{"formula": "HgSb2Se2Cl2", "sg": "C2/m", "case": "+0.8% biaxial strain in the (001) plane", "xc": "GW (G₀W₀@PBE)", "calculated smallest direct gap [eV]": 1.728}
{"formula": "theta-Al2O3", "sg": "C2/m", "case": "+1% biaxial strain in the (001) plane", "experimental value": "unstrained Al2O3 (R-3c): band gap 8.8 eV", "xc": "CAM-B3LYP", "calculated smallest direct gap [eV]": 10.12}
{"formula": "cristobalite-type BAsO4", "case": "+2.4% isotropic strain within the (110) plane", "xc": "RS-DDH", "calculated smallest direct gap [eV]": 8.576}
{"formula": "hexagonal RbC", "sg": "P-62m", "xc": "DFT-LDA", "calculated smallest direct gap [eV]": 3.018}
{"formula": "AlNbO4", "sg": "Pnc2", "case": "+0.8% uniaxial strain along [100]", "xc": "r2SCAN+rVV10", "calculated smallest direct gap [eV]": 3.820}
{"formula": "rhombohedral GaTe", "sg": "R-3m", "experimental value": "GaTe (P63/mmc): smallest direct gap 1.45 eV (film, optical transmission)", "xc": "r2SCAN+D3(BJ)", "calculated smallest direct gap [eV]": 0.898}
{"formula": "rhombohedral Pb3CdS2Se2", "sg": "R-3m", "xc": "optB86b-vdW", "calculated smallest direct gap [eV]": 0.628}
{"formula": "trigonal SrInP", "sg": "P3m1", "xc": "HSE06 hybrid DFT", "calculated smallest direct gap [eV]": 0.932}